compound & symmetry & system & functional & remark & result & experiment \\
\hline
Li5Cu2Ni3O10 & P-1, no. 2 & - & r2SCAN meta-GGA & - & density 4.91 g/cm³; energy relative to competing phases 39 meV/atom; crystal binding energy relative to isolated atoms 4.33 eV atom⁻¹ & - \\
rhabdophane-type LaPO4 & - & - & r2SCAN+rVV10 & - & volume per atom 16.1 Å^3/atom & LaPO4 (P21/c): volume = 12.66 Å³/atom (diffraction) \\
FeAsO4 & Pnma, no. 62 & - & r2SCAN+U & - & volume per atom 11.9 Å^3/atom & FeAsO4 (P21/c): volume = 12.36 Å³/atom (diffraction) \\
Ag2MgGeTe4 & I-42m, no. 121 & - & G₀W₀@r2SCAN (with r2SCAN's spin-orbit coupling added) & - & calculated min. direct gap (G0W0, incl. SOC) 0.66 eV; calculated G₀W₀+SOC gap difference E_g(direct) − E_g(fundamental) 0.00 eV & - \\
Ag2HgGeTeS3 & P1, no. 1 & - & r2SCAN+rVV10 & - & shear modulus 14 GPa; Young's modulus (Y) 38 GPa & - \\
SrCu2O2 & I4_1/amd, no. 141 & - & a fit to the RPA's screening (on r2SCAN's bands) & - & inverse screening radius 1.34 Å⁻¹ & - \\
UMoC2 & Pnma & - & r2SCAN meta-GGA & - & compression modulus 246 GPa & - \\
Mg3TeSe2(010) slab & Cc, no. 9 & - & r2SCAN+rVV10 & - & surface formation energy 0.54 J m-2 & - \\
Li2AgGa2(01-15) slab & R-3m, no. 166 & - & r2SCAN meta-GGA & - & surface formation energy 0.71 J m-2 & - \\
Hf2Bi & I4/mmm, no. 139 & - & r2SCAN+rVV10 & - & density 13.66 g/cm³; energy relative to competing phases 77 meV/atom; crystal binding energy relative to isolated atoms 5.47 eV atom⁻¹; N(E_F) 0.74 per eV per atom & - \\
ErPdIn & P-62m, no. 189 & - & r2SCAN meta-GGA & - & compression modulus 100 GPa & - \\
TaPd(001) slab & P4/nmm, no. 129 & - & DFT (PBEsol) & - & surface formation energy 2.07 J m-2 & - \\
Cu2InO4 & I4_1/a, no. 88 & compare: mixture & DFT-LDA & - & LDA equilibrium volume 9.91 Å^3/atom; E_form calculated within the LDA -1.178 eV atom⁻¹; LDA max. site moment 0.00 μ_B & - \\
NiHfF6 & R-3, no. 148 & - & r2SCAN+U & - & net spin moment 0.00 μ_B/atom & - \\
LaPdSb & P6_3/mmc, no. 194 & - & r2SCAN+rVV10 & - & volume per atom 25.2 Å^3/atom & - \\
Zr5Ru19P12 & P-62m, no. 189 & - & r2SCAN meta-GGA & - & compression modulus 251 GPa & - \\
Lu2Co2O7 & Fd-3m & - & r2SCAN meta-GGA & - & largest atomic magnetic moment 0.93 μ_B; μ_0M 0.00 T; magnetic energy difference ΔE = E_other − E_FM (lowest-energy other order) -7 meV per magnetic atom & - \\
PtTa11N12 & R32 & - & r2SCAN meta-GGA & - & shear modulus 195 GPa; Young's modulus (Y) 491 GPa & - \\
Na2CuAl7 & P4mm & - & r2SCAN+rVV10 & - & net spin moment 0.00 μ_B/atom & - \\
Bi3O2Se3 & I4/mmm, no. 139 & interstitial Fe & the study of a defect (r2SCAN+rVV10, against HSE06's band edges) & - & ΔE_f of the defect at midgap under optimal growth conditions for its formation 1.70 eV; energy to form the interstitial from its elemental reservoir at a mid-gap Fermi level -0.10 eV & - \\
YNi2Ge3 & I4/mmm & - & r2SCAN meta-GGA & - & compression modulus 122 GPa & - \\
CeIrGe & Pnma & - & r2SCAN meta-GGA & - & density 11.39 g/cm³; energy relative to competing phases -24 meV/atom; crystal binding energy relative to isolated atoms 5.93 eV atom⁻¹; N(E_F) 1.29 per eV per atom & - \\
Al35MoN36 & P3m1, no. 156 & - & r2SCAN meta-GGA & - & density 3.40 g/cm³; energy relative to competing phases 51 meV/atom; crystal binding energy relative to isolated atoms 5.77 eV atom⁻¹ & - \\
Ta5As4 & I4/m & - & r2SCAN meta-GGA & - & density 12.00 g/cm³; energy relative to competing phases -13 meV/atom; crystal binding energy relative to isolated atoms 6.29 eV atom⁻¹; N(E_F) 0.29 per eV per atom & - \\
Ba6SrZr(BO3)6(10-11) slab & R-3, no. 148 & - & r2SCAN+rVV10 & from the mean of two faces 2.0 eV apart & ionisation energy I at the semilocal level 5.19 eV; electron affinity (semilocal DFT) 0.49 eV & - \\
SrAg2SnS4 & I222, no. 23 & - & r2SCAN meta-GGA & - & high-frequency dielectric constant ε_∞ (r2SCAN) 6.43 & - \\
K2HgGeTe4 & I-42m, no. 121 & - & r2SCAN+rVV10 & - & lowest E_f (antisite pair) 0.50 eV & - \\
Ti8C3N4 & C2/m & - & r2SCAN meta-GGA & - & energy of fluorine adsorption with the regularized-restored SCAN (r²SCAN) functional -1.946 eV & - \\
Ti3Re2Pt(102) slab & P4/mmm, no. 123 & - & r2SCAN meta-GGA & - & electron work function 4.16 eV & - \\
Zr3TaC4 & Pm-3m, no. 221 & - & r2SCAN meta-GGA & - & particle elongation (Gibbs–Wulff construction) 1; Wulff shape flatness 1; Wulff area ratio A_{hkl}/A_total for the dominant form 100 %; Wulff-shape surface energy Σγ_hkl A_hkl/ΣA_hkl 1.636 J m-2; E_f of a 5 nm nanoparticle -0.744 eV atom⁻¹; sphericity of the equilibrium crystal shape 0.81 & - \\
SrPdIn4 & Cmcm, no. 63 & - & r2SCAN+rVV10 & - & volume per atom 24.2 Å^3/atom & - \\
ScSbTe3 & Pnma, no. 62 & - & a fit to the RPA's screening (on r2SCAN's bands) & - & inverse screening radius 1.17 Å⁻¹ & - \\